Simulation summary

We ran HSE on Be<sub>2</sub>GeO<sub>4</sub> (space group P2<sub>1</sub>/c, #14) and found that its energy of formation is -2.33 eV/atom.
When NbMoN (space group P4/nmm, #129) is calculated with r²SCAN, the energy of formation is -0.90 eV/atom.
We ran r2SCAN+rVV10 on NaAsTe2 (space group C2) and found that its energy of formation is -0.42 eV/atom.
We ran r²SCAN on Nb<sub>3</sub>RuAs<sub>8</sub> (space group Cm, #8) and found that its energy of formation is -0.46 eV/atom.
When TlCrGeS<sub>4</sub> (space group P2/m, #10) is calculated with r²SCAN, the energy of formation is -0.64 eV/atom.
We ran r2SCAN+rVV10 on Cs2NiSb2 (space group Cmcm) and found that its energy of formation is -0.43 eV/atom.
We ran r2SCAN+rVV10 on Pb2InSe2Cl (space group P63mc) and found that its energy of formation is -0.74 eV/atom.
We ran r2SCAN+rVV10 on Li<sub>2</sub>SiN<sub>2</sub> (space group I-42d, #122) and found that its energy of formation is -1.16 eV/atom.
When ScAu4 (space group I4/m) is calculated with r²SCAN, the energy of formation is -0.58 eV/atom. In experiments on ScAu4 (I4/m), the formation enthalpy is -286.5 kJ/mol, or -0.5939 eV/atom (high-temperature direct synthesis calorimetry).
When NaNbN<sub>2</sub> (space group Pnma, #62) is calculated with r2SCAN+rVV10, the energy of formation is -0.97 eV/atom.
When LaRh<sub>2</sub>Si<sub>2</sub> (space group I4/mmm, #139) is calculated with GGA-PBEsol, the energy of formation is -1.11 eV/atom.
When LiSr<sub>2</sub>NiN<sub>2</sub> (space group Pmmm, #47) is calculated with HSE, the energy of formation is -0.47 eV/atom.
When Ba2AlSbO6 (space group Fm-3m) is calculated with HSE, the energy of formation is -2.51 eV/atom.
We ran vdW-DF-cx on NbReO<sub>6</sub> (space group I4mm, #107) and found that its energy of formation is -2.06 eV/atom.
When CoGa<sub>10</sub> (space group P4/mmm, #123) is calculated with r²SCAN, the energy of formation is 0.08 eV/atom.
When PtCu (space group P-6m2, #187) is calculated with r²SCAN, the energy of formation is -0.16 eV/atom.